compound; symmetry; experiment; method; result
LaCoFeO6; P312; -; DFT-r2SCAN; "mass per unit volume 5.43 g/cm3; cohesive energy 5.32 eV atom⁻¹"
CsFeF4; P4/mmm; -; r2SCAN+U; "mass per unit volume 4.31 g/cm3; formation energy ΔE_cp relative to the most competing phases -22 meV/atom"
BaCaSiO4; P3m1; -; DFT-r2SCAN; "mass per unit volume 4.39 g/cm3; formation energy ΔE_cp relative to the most competing phases 47 meV/atom; cohesive energy 6.13 eV atom⁻¹"
LaCrTeO6; P312; -; DFT-r2SCAN; "mass per unit volume 5.71 g/cm3; formation energy ΔE_cp relative to the most competing phases -33 meV/atom; cohesive energy 5.32 eV atom⁻¹"
polar corundum gallium ferrite; -; FeGaO3 (Pna21): density 5330 kg/m³, or 5.33 g/cm³; r2SCAN+U; "mass per unit volume 5.81 g/cm3; formation energy ΔE_cp relative to the most competing phases 28 meV/atom"
ordered Cs0.5Li0.5Cl; P4/nmm; -; DFT-r2SCAN; "mass per unit volume 3.07 g/cm3; formation energy ΔE_cp relative to the most competing phases 7 meV/atom; cohesive energy 3.38 eV atom⁻¹"
NdMnSiF; P4/nmm; -; DFT-r2SCAN; "mass per unit volume 5.88 g/cm3; formation energy ΔE_cp relative to the most competing phases 43 meV/atom; D(E_F) 0.08 per eV per atom"
spinel AlV2O4; Fd-3m; -; DFT-r2SCAN; "mass per unit volume 4.57 g/cm3; formation energy ΔE_cp relative to the most competing phases -53 meV/atom; cohesive energy 6.30 eV atom⁻¹; D(E_F) 0.16 per eV per atom"
BaCaAlF7; P-421m; -; DFT-r2SCAN; "mass per unit volume 3.75 g/cm3; formation energy ΔE_cp relative to the most competing phases 127 meV/atom; cohesive energy 5.39 eV atom⁻¹"
Mn4Co7Si4; P-43m; -; DFT-r2SCAN; "mass per unit volume 7.25 g/cm3; formation energy ΔE_cp relative to the most competing phases 69 meV/atom; cohesive energy 4.73 eV atom⁻¹; D(E_F) 0.46 per eV per atom"
lithium fluoride (LiF); -; density 2.646 g/cm³ (single crystal, extrapolated to 0 K), cohesive energy 4.46 eV per atom (with the zero-point energy taken out); DFT-r2SCAN; "mass per unit volume 2.71 g/cm3; formation energy ΔE_cp relative to the most competing phases -764 meV/atom; cohesive energy 4.40 eV atom⁻¹"
sodium ferrite (NaFeO2); I-42d; NaFeO2 (phase not stated): density 4.05 g/cm³; r2SCAN+U; "mass per unit volume 3.42 g/cm3; formation energy ΔE_cp relative to the most competing phases 13 meV/atom"